B3 AlP ((001) biaxial strain, ε$_∥$ = +2%, ε$_⊥$ = 0) was studied in DFT (PBE), where its energy difference ΔE with respect to the unstrained lattice equals 9.226 meV/atom and its mean in-plane stress (negative in compression) equals 3.352 GPa. Within WC, an isolated sheet of Sb$_2$SeTe$_2$ (ε$_{biax}$ = +4.8% in plane) is found to have an ionization potential (IP) of 5.4 eV. Within MACE-MPA-0 (machine-learned potential), Ga$_2$In$_2$P$_3$Sb (No. 38) (-1.6% axial strain in the [100] direction) is found to have an energy difference ΔE with respect to the unstrained lattice of 1.604 meV/atom and a longitudinal stress in uniaxial tension (+) or compression (−) of -1.245 GPa. Sm2Co2Pd (Pmc21) was studied in DFT (PBE), where its ΔE$_f$ equals -0.3 eV/atom. Within GW (G0W0 from PBE), tetragonal perovskite RbTaO3 (P4mm) is found to have a computed band-gap energy of 3.3 eV. AlB$_2$P$_2$As (No. 44) (ε = -3% along [010], all other strain components zero) was studied in DFT (PBEsol), where its nearest-neighbor distance averaged over all atoms equals 2.060 Å, its shortest P–neighbor distance in the first coordination shell equals 1.998 Å and its longest P bond length in the first coordination shell equals 2.014 Å. Within DFT (PBE), Na3Cu5O4 (Cm) is found to have a computed E$_g$^dir of 0.784 eV. Within DFT (PBE), Si$_2$CO$_6$ (No. 5) is found to have a hole effective mass (harmonic mean over directions) of 2.736 m_0. MoZrN$_2$ (No. 164) (2.5 GPa) was studied in MACE-MPA-0 (machine-learned potential), where its volume equals 11 Å3/atom. Within MACE-MPA-0 (machine-learned potential), Ba2AsVO6 (Amm2) (remark: without LO-TO splitting) is found to have a highest phonon wavenumber at q = 0 (without LO–TO splitting) of 784 cm⁻¹. Within DFT (PBE), Pt$_3$PdGe$_4$ (No. 6) (+2.25% (010) biaxial strain) is found to have a density of states within about 0.2 eV of the Fermi energy of 0.273 states/eV per atom, an energy difference ΔE with respect to the unstrained lattice of 8.041 meV/atom and a mean in-plane stress (negative in compression) of 3.231 GPa. Within DFT (PBE), GeYSbS$_4$ (No. 119) (remark: doubtful: the gap is so narrow that the bands may be inverted) is found to have a m$_e$* of 0.14 m_0. Within DFT (PBE), Pt$_3$W (No. 139) (-1.5% (001) biaxial strain) is found to have a volume of 15 Å3/atom. Within r2SCAN meta-GGA, Sn$_3$SiO$_8$ (No. 10) (20 GPa) is found to have a longest Si bond length in the first coordination shell of 1.880 Å and a ΔV/V$_0$ of -7.436 %. Y2ScInN4 (R-3m) was studied in r2SCAN meta-GGA, where its hole effective mass (harmonic mean over directions) equals 0.584 m_0. fluorite CdF$_2$ (No. 225) (3 GPa) was studied in r2SCAN meta-GGA, where its volume equals 13 Å3/atom. Experiment gives CdF2 (Fm-3m) at ambient pressure a volume of 13.03 Å³/atom (diffraction). Ti$_3$HfC$_4$ (No. 12) was studied in PET-OMat-S (machine-learned potential) (remark: without LO-TO splitting), where its highest phonon wavenumber at q = 0 (without LO–TO splitting) equals 701 cm⁻¹. GaLuO$_3$ (No. 194) (-2.4% axial strain in the [1-100] direction) was studied in DFT (PBEsol), where its cell parameter a equals 3.362 Å, its length of lattice vector c equals 11.68 Å, its density ρ equals 8.375 g cm⁻³, its nearest-neighbor distance averaged over all atoms equals 1.977 Å, its shortest Ga–neighbor distance in the first coordination shell equals 1.918 Å and its longest Ga bond length in the first coordination shell equals 1.961 Å. When unstrained GaLuO3 (phase not stated) is measured, the density is 8.8 g/cm³. Within DFT (PBE), an isolated sheet of MoWTe$_4$ is found to have a computed band-gap energy of 1.0 eV. AlBN$_2$ (No. 26) (+3% axial strain in the [100] direction) was studied in CHGNet 0.3.0+D3(BJ) (machine-learned potential), where its energy difference ΔE with respect to the unstrained lattice equals 6.535 meV/atom and its longitudinal stress in uniaxial tension (+) or compression (−) equals 7.918 GPa. Within DFT (PBE), a sheet of InGaS2 (-1% biaxial strain in its plane) (remark: doubtful) is found to have an electron affinity of 4.3 eV. Within DFT-LDA, simple cubic Bi (Pm-3m) is found to have a volume of 33 Å3/atom. Measurements on Bi (R-3m) find a volume of 35.38 Å³/atom (diffraction). Within PBE+U, orthorhombic CrVO4 (Cmcm) (-1.5% uniaxial strain along [001]) is found to have a maximum site-projected spin moment of 2.817 Bohr magnetons. Experimentally, unstrained CrVO4 (CrVO4 type, Cmcm) has an ordered moment of 2.1 μB (for Cr, neutron diffraction). Within r2SCAN0, Ru4GeSi3 (R3) (+3.6% biaxial strain in the (11-20) plane) (remark: doubtful: the step to a band edge, which was taken from another method's bands, may not hold here) is found to have a computed E$_g$^dir of 1.206 eV.